Simulation summary

1. MgZnSiO4 (I212121), gallium replacing zinc (Ga_Zn), 1 in 4: DFT-PBE (remark: doubtful) total spin magnetic moment of the cell 0.249 μB, maximum site-projected spin moment 0.161 μB
2. Cd4Zn2SSe5 (P3m1), gold replacing zinc (Au_Zn) (site 2 of 2), 1 in 6: DFT (r2SCAN) lattice parameter a 4.187 angstrom, cell parameter along the c axis 20.83 angstrom, mean distance between the dopant and its 4 nearest neighbours 2.609 angstrom, relative variation of the volume per atom 0.491 %
3. ordered In0.2Ga0.6Al0.2As (Imm2), (0 1 0) face, 4.1 Å film: DFT-PBEsol surface energy σ 0.56 J m-2
4. GdN (Fm-3m), (001) surface, 19.9 Å film: DFT-PBE maximum site-projected spin moment 6.806 μB
5. orthorhombic InS, (0 0 1) face, 5.9 Å film: DFT-PBEsol electron affinity (EA) 4.77 eV
6. ordered W0.5Mo0.5Se2 (Pmmn), 2D sheet, 4 layers: BLYP valence band maximum below the vacuum level 4.67 eV
7. AgCrS2 (R3m), (11-20) face, 7.1 Å film: DFT (LDA) (remark: doubtful: it includes the strain energy of another functional's geometry) surface energy σ 0.86 J m-2
8. ordered Cd0.5Zn0.5Se (P3m1), (11-20) face, 4.1 Å film: DFT-PBEsol average nearest-neighbor distance ⟨d_NN⟩ 2.421 angstrom, slab thickness d between the centres of the outermost atoms 2.709 angstrom, shortest interatomic contact 2.370 angstrom
9. ordered AlAs0.25Sb0.75 (R3m), under +3% of biaxial strain in the (0001) plane ({111} on the underlying cubic axes): WC computed largest eigenvalue gap in the neighborhood of the Fermi level 0.253 eV, computed energy gap between occupied and unoccupied states 0.253 eV
10. Au: PET-OMAD-S (machine-learned potential) V/N 16.9 Å³/atom; vs observed: volume 16.88 Å³/atom (293 K, diffraction)
11. monoclinic GaAlO3 (C2/m), (1 0 0) face, 11.5 Å film: PBE0@PBE computed energy band gap 5.91 eV; vs observed: GaAlO3 (alloy, R-3c): band gap 6.45 eV (film, XPS energy-loss onset)
12. Cs3Cd2PbF9 (P-3m1): DFT-PBEsol electron effective mass m* 0.52 mₑ